AM05 predicts that an isolated sheet of Bi₂Sb₂S₃Te₂Se has an electron effective mass m* of 0.16 m_0.
In the lab, unstrained Li3N (P6/mmm) shows a band gap of 2.2 eV (300 K). r2SCAN meta-GGA predicts that Li3N (space group P6/mmm) (+1% biaxial strain in the (0001) plane) has a calculated Eg of 1.5 eV.
In the lab, FeCo (Pm-3m) shows a bulk modulus of 188 GPa (300 K). DFT-LDA predicts that B2 FeCo (space group Pm3̄m) has a bulk modulus B of 235 GPa.
Experiment gives Al0.25Ga0.75N (alloy) an optical gap of 4.2 eV (film, nanostructure, 10 K, approximate absorption edge, waveguide layer in GaN quantum dot heterostructure, photoluminescence excitation). GW (G0W0@PBE) predicts that AlGa3N4 (space group P3m1) (-2.25% uniaxial strain along [11-20]) has a calculated Eg of 3.5 eV.
PET-OMat-S (machine-learned potential) predicts that LuMn₂Sb₂ (lutetium manganese antimonide) (space group P3̄m1) has a lowest zone-centre optic mode frequency (negative when imaginary) of 59.13 cm^-1.
DFT (PBEsol) predicts that Mg₃Hg intermetallic (space group Pm3̄m) (in the unit cell of Mg₃In) has an average nearest-neighbor distance ⟨dNN⟩ of 3.148 Å and an average distance from the Hg site to its 12 nearest neighbors of 3.148 Å.
When LaZn5 (P6/mmm) is measured, the volume is 18.36 Å³/atom (296 K, diffraction). DFT (PBE) gives LaZn5 (space group P6/mmm) an atomic volume of 18 A^3/atom.
When unstrained SiC (4H, P63mc) is measured, the electron mass is 0.36 m_e (conductivity). GLLB-SC predicts that 4H-SiC (space group P6₃mc) (+2% biaxial strain parallel to (0001)) (remark: doubtful: the result may have an error that comes from the set-up or the analysis) has an electron effective mass m* of 0.36 m_0.
DFT-LDA predicts that IrPtO₄ (iridium platinum oxide) (space group P3̄m1) (biaxially strained by +1.6% in the (0001) plane, cell otherwise fixed) has a calculated Eg of 0.0 eV.
DFT (PBE) gives PdNi₃Si₄ (palladium nickel silicide) (space group Pm) (remark: doubtful: it includes the strain energy of another functional's geometry) an E_form of -0.5 eV per atom.
When unstrained Cs2MnS2 (Ibam) is measured, the volume is 33.54 Å³/atom (diffraction). DFT (PBEsol) gives Cs₂MnS₂ (cesium manganese sulfide) (space group Ibam) ([001] axis strained uniaxially by -1.5%) an atomic volume of 31 A^3/atom.
PBE+U predicts that BaSr₂Mn₂O₅ (barium strontium manganese oxide) (space group Immm) has a highest spin moment of any atom of 4.310 Bohr magnetons.
DFT (PBE) predicts that Al₂NP (space group P3m1) has an E_form of -0.7 eV per atom.
HSE06@PBE predicts that In₂AlGaO₆ (indium aluminum gallium oxide) (space group Cm) (biaxially strained by -4.5% in the (100) plane, cell otherwise fixed) has a calculated Eg of 4.3 eV.
PBE+D3 gives Mg₂ZnO₃ (magnesium zinc oxide) (space group Immm) (+2% biaxial strain parallel to (010)) a calculated Eg of 2.5 eV.
MACE-MPA-0+D3(BJ) (machine-learned potential) gives Y3GaO6 (space group Cmc21) (+0.5% uniaxial strain along [001]) a strain energy per atom of 0.252 meV atom⁻¹ and a uniaxial stress (tension positive) of 1.201 GPa.